[a learned potential, harmonic, on a structure that the potential relaxed and DFT didn't] V2MgSO9 (space group P4/nmm): minimum optical mode frequency at Γ from a machine-learning force field (MLFF, imaginary modes negative) = -95 cm⁻¹, MLIP highest zone-center phonon frequency without the non-analytical correction = 1237 cm⁻¹, lowest vibrational wavenumber among modes that double the unit cell (machine-learned force field, negative when imaginary) = -175 cm⁻¹, largest imaginary phonon frequency from a machine-learning potential (given as negative, 0 if none) = -175 cm⁻¹, phonon ω_max (MLIP) = 1260 cm⁻¹
[r²SCAN] BeB2 (space group P63mc): mean atomic volume = 8 Å^3/atom
[HSE06] Sr2H2IBr (space group P4mm): calculated bandgap = 4.5 eV
[PBEsol] ScZrBeAl3 (space group R-3m): magnetic moment per atom = 0.0 μB per atom
[r²SCAN] CuLi5Si2 (space group P-4m2): magnetic moment per atom = 0.0 μB per atom
[r²SCAN+rVV10] TaSiAs (space group P4/nmm): width of the hyperbolic energy window = 0.00 eV, C* (CIE L*C*h) = 4, lightness in CIE L*a*b* colour space = 75, color coordinate a* = 1, CIE 1976 colour parameter b* = -3, minimum plasma energy over polarizations = 2.71 eV
[PBE0] wurtzite boron phosphide (space group P63mc): heat of formation = -0.5 eV/atom [lab value: BP (cubic, F-43m): formation enthalpy = -27.6 kcal/mol (298 K)]
[r²SCAN] bismuth monoxide (BiO) (space group R-3m), wavelength: 633, thickness: 10: C* (CIE L*C*h) = 13, flat-surface solar absorptance = 50 %, light transmittance τv for a 10-nm-thick layer = 59 %, width of the hyperbolic energy window = 1.35 eV
[a learned potential, at 300 K with vibrations, on a structure that the potential relaxed and DFT didn't] NaCuSe (space group P4/nmm): volume at 300 K from a machine-learned potential including vibrational effects = 19.03 Å^3/atom [lab value: volume = 19.11 Å³/atom (diffraction)]
[r²SCAN] Au3AgSc (space group Cm): mean atomic volume = 18 Å^3/atom
[r²SCAN] Nb2NaCS2 (space group P-3m1): mean atomic volume = 16 Å^3/atom
[r²SCAN] AgP6I (space group P-1): magnetic moment per atom = 0.0 μB per atom